DFT results

At the WC level, manganese aluminum (MnAl) (No. 221) (in the unit cell of MnPt) shows a largest on-site spin moment of 2.677 Bohr magnetons. As measured, unstrained MnAl (τ, P4/mmm) has an ordered moment of 1.94 μB (for Mn).

According to DFT (PBE), niobium manganese nickel carbide (Nb6Mn3Ni3C2) (No. 44) has a largest on-site spin moment of 0.750 Bohr magnetons.

At the rSCAN level, strontium cobalt tungstate (Sr2CoWO6) (No. 87) shows a largest on-site spin moment of 2.671 Bohr magnetons. As measured, Sr2CoWO6 (P21/c) has an ordered moment of 2.35 μB (powder, for Co, 4 K, neutron diffraction).

At the PBE+U level, gadolinium copper lead selenide (GdCuPbSe3) (No. 62) shows a largest on-site spin moment of 6.870 Bohr magnetons.

According to optB88-vdW, manganese zinc sulfide (MnZnS2) (No. 164) (remark: not the ground state) has a largest on-site spin moment of 4.425 Bohr magnetons.

According to DFT (PBE), VFeSi (Pnma) has a largest on-site spin moment of 0.210 Bohr magnetons.

At the DFT (PBE) level, NaVS2 (C2/m) (+4.5% biaxial strain in the (001) plane) shows a largest on-site spin moment of 1.851 Bohr magnetons.

At the PBE+U level, magnesium titanium chromium oxide (MgTiCrO5) (No. 2) shows a largest on-site spin moment of 2.060 Bohr magnetons.

According to HSE06 hybrid DFT, sodium vanadium selenide (NaVSe2) (No. 166) (in the unit cell of NaInSe2) has a largest on-site spin moment of 1.942 Bohr magnetons.

At the DFT (PBE) level, vanadium rhenium arsenide (V9Re4As) (No. 194) shows a largest on-site spin moment of 0.000 Bohr magnetons.

At the LDA+U level, K2MgCrF6 (I4/mmm) (at 10 GPa) shows a largest on-site spin moment of 3.050 Bohr magnetons.

At the r2SCAN meta-GGA level, Mn2TiO5 (Cmcm) shows a largest on-site spin moment of 3.780 Bohr magnetons.

At the WC level, NiO (R-3m) shows a largest on-site spin moment of 1.325 Bohr magnetons. As measured, it has an ordered moment of 1.8 μB (NaCl type, rhombohedrally distorted, for Ni).

At the DFT-LDA level, nickel hexathiohypodiphosphate (NiPS3) (No. 12) ((001) biaxial strain, ε = +1.5%) shows a largest on-site spin moment of 1.045 Bohr magnetons. In the lab, unstrained NiPS3 (monoclinic layered honeycomb, C2/m) shows an ordered moment of 1.05 μB (for Ni, quoted from earlier experiment).

At the DFT (PBE) level, titanium vanadium oxide (TiVO3) (No. 161) shows a largest on-site spin moment of 1.809 Bohr magnetons.

According to r2SCAN meta-GGA, lanthanum iron tungsten oxide (La3FeWO9) (No. 173) has a largest on-site spin moment of 4.060 Bohr magnetons.